beta-FeNaO$_{2}$, transition: Néel; r²SCAN+rVV10 fit to orders; paramagnetic Curie temperature θ$_{p}$ by total-energy mapping of magnetic orders -1796 K; width of the magnon spectrum from mapping the energies of magnetic orders onto a spin model 173 meV; magnon speed from a fit to the energies of magnetic configurations 52.6 km s⁻¹
HgCs$_{2}$Se$_{2}$ (Pbam, #55); r²SCAN+rVV10; mass density 5.19 g/cc; energy relative to the most stable decomposition products -37 meV atom⁻¹; cohesive energy E$_{c}$ 2.59 eV/atom
NaBiB$_{2}$O$_{6}$ (R-3c, #167); r2SCAN; magnetization M 0.00 μ_B/atom
Fe$_{2}$Tl$_{3}$Cl$_{9}$ (P-3m1, #164); PBE+U; E$_{form}$ -1.12 eV/atom
EuB$_{6}$ (Pm-3m, #221); r2SCAN; volume 10.2 A^3/atom; vs experimental value: volume = 10.51 Å³/atom (diffraction)
LaCaH$_{5}$ (P4/mmm, #123); r²SCANh; calculated direct gap E$_{g}$^dir 2.87 eV; mass density 3.73 g/cc; energy relative to the most stable decomposition products 6 meV atom⁻¹
AlPtIrUSi (P4/nmm, #129); the free ion's multiplets; free-ion μ$_{eff}$ of the f ion at 300 K 3.7 μ_B
Ba3MoTc2O9 (P4/mmm); r²SCAN+U; mass density 7.06 g/cc; energy relative to the most stable decomposition products 8 meV atom⁻¹
L21 GaCoTi$_{2}$; r2SCAN; largest atom-resolved magnetic moment 1.78 μ_B; spontaneous magnetization 0.00 T; abs((N_↑ − N_↓)/(N_↑ + N_↓)) at E$_{F}$ 0.0 %; energy gain of the FM state over the most stable alternative spin configuration -25 meV per magnetic atom
MoCr$_{2}$MgO$_{6}$ (R3, #146); r²SCAN+rVV10; volume 10.1 A^3/atom
SrLi$_{2}$Sb$_{2}$ (P4/nmm, #129); r²SCAN+rVV10; volume 24.6 A^3/atom
Cs$_{2}$TeO$_{3}$ (P321, #150); DD-r²SCANH with spin-orbit coupling; minimum direct energy gap less the fundamental gap with the dielectric-dependent hybrid DD-r²SCANH 0.17 eV